1. orthorhombic Co$_2$AgNi$_2$Al$_5$ (Amm2): r2SCAN net spin moment 0.15 Bohr magnetons per atom
2. Sc6TeO12 (R-3): evGW@r2SCAN computed band gap E$_g$ 6.80 eV
3. cubic MgCoIrSn (F$\bar{4}$3m), -3% isotropic strain within the (110) plane: HLE17 electronic density of states near the Fermi level (within about 0.2 eV) 0.400 states/eV per atom, ⟨v$_F$⟩ 6.350 10⁵ m/s, near-E$_F$ spin polarization 3.04 %, highest spin magnetic moment among all atomic sites 1.171 μB
4. vacancy-ordered double perovskite Cs2PtCl6 (Fm-3m), -0.8% uniaxial strain along [110]: DSH computed minimum vertical band gap 5.101 eV [lab value: unstrained Cs2PtCl6 (Fm-3m): optical gap 2.16 eV (powder)]